Calculated properties

EuMn2Bi2 (P-3m1, no. 164) / DFT-PBEsol (remark: not the ground state) / energy of formation 0.09 eV per atom
GaBiSe (P21/m, no. 11) / MN12-SX / calculated band gap 0.96 eV
Pb3MgS3Se (R3m) / PET-MAD-S 1.6 (machine-learned potential) / bulk modulus 58 GPa
Ba2AgCuTe2F2 (P-4m2, no. 115) / r2SCAN+D3(BJ)-ATM / mean electron mass 0.34 electron masses
CaPtFeSi2 (I-4m2) / DFT (r2SCAN) / density 7.179 g/cm³ / mean distance to the nearest neighbour 2.506 Å / lattice constant a 4.011 Å / lattice constant c 9.984 Å / mean distance from the Fe site to its 4 nearest neighbours 2.356 Å
Mg5STe4 (R3m, no. 160) / r2SCAN+rVV10 / hole mass (harmonic mean over directions) 0.543 m_e
InGaAs2 (Cm) / PET-OMat-S (machine-learned potential) / energy of formation -0.27 eV per atom
TiFeCoIn (F-43m, no. 216) / vdW-DF2 / bulk modulus 144 GPa
AcOH (R-3m, no. 166) / MS0 / volume 17.4 Å³ per atom
PtNi4Al5 (P4/mmm) / DFT (r2SCAN) / energy of formation -0.74 eV per atom
Y2OH4 (R-3m, no. 166) / r2SCAN+D3(BJ) / static permittivity 18.9
AlGaN2 (R3m, no. 160), (0001) biaxial strain, ε = -1.6% / DFT (LDA) / volume 10.4 Å³ per atom
Li2CaI4 (C2/m, no. 12) / DD-RSH-CAM+SOC / calculated band gap 6.09 eV
CuAg2Sn (I4/mmm, no. 139) / hybrid DFT (HSE06) / lowest optical phonon at the zone centre (negative if imaginary) 77.59 cm⁻¹
Hg2SeTe (R3m), +4.5% biaxial strain in the (11-20) plane, other dimensions held / Stillinger-Weber (force field) / energy relative to the unstrained cell 38.17 meV/atom / mean in-plane stress, positive in tension 4.067 GPa
Zn7SeTe6 (R3m, no. 160) / mBEEF / calculated band gap 1.29 eV
TiPdNiAu (I-4m2, no. 119) / SevenNet-0 (machine-learned potential) / volume 14.7 Å³ per atom
AgCr4NiSe8 (F-43m, no. 216) / DFT (r2SCAN) (remark: doubtful) / energy of formation -0.64 eV per atom
Ti3S (R-3c, no. 167) / optB88-vdW / density of states within about 0.2 eV of the Fermi level 1.048 states/eV per atom
YRh3P (I4mm, no. 107) / DFT-PBEsol / resistivity at 300 K 25.9 μΩ cm
Ca2RhCuGa (Imm2, no. 44), at a pressure of 1 GPa / PET-OMat-S (machine-learned potential) / lowest optical phonon at the zone centre (negative if imaginary) 103.5 cm⁻¹
LuScIn (P4/nmm, no. 129) / DFT-PBEsol / bulk modulus 64 GPa
LaAg2GeSi (I4mm), -1.2% biaxial strain in the (001) plane / DFT-PBEsol / volume 19.4 Å³ per atom
CaMg2Sb2 (P-3m1) / DFT (r2SCAN) / volume 28.5 Å³ per atom [experimental value: volume 28.51 Å³/atom (diffraction)]
Th3P4-type zirconium(IV) nitride, (001) biaxial strain, ε = -2% / DFT-PBEsol (remark: without LO-TO splitting) / top optical phonon 676 cm⁻¹
monoclinic lanthanum niobate, (001) biaxial strain, ε = +2.4% / PET-OMAD-S (machine-learned potential) / volume 14.3 Å³ per atom [experimental value: unstrained LaNbO4 (C2/c): volume 13.95 Å³/atom (diffraction)]
Tl2Ga2S3Se (Cm, no. 8) / DFT (r2SCAN) / hole mass (harmonic mean over directions) 0.662 m_e
Ba3OS2 (P-3m1, no. 164) / hybrid DFT (HSE06) / volume 28.4 Å³ per atom
TiSn2S4Se2 (P-3m1) / vdW-DF-cx (remark: doubtful) / mean electron mass 0.66 electron masses
Cd3Zn2Al (Cmmm, no. 65) / hybrid DFT (HSE06) / energy of formation 0.11 eV per atom
Ba2AgSb (Fm-3m, no. 225) / DFT-PBEsol / volume 34.0 Å³ per atom
Cu2MgSiS3Te (Cm, no. 8) / hybrid DFT (HSE06) / mean electron mass 0.28 electron masses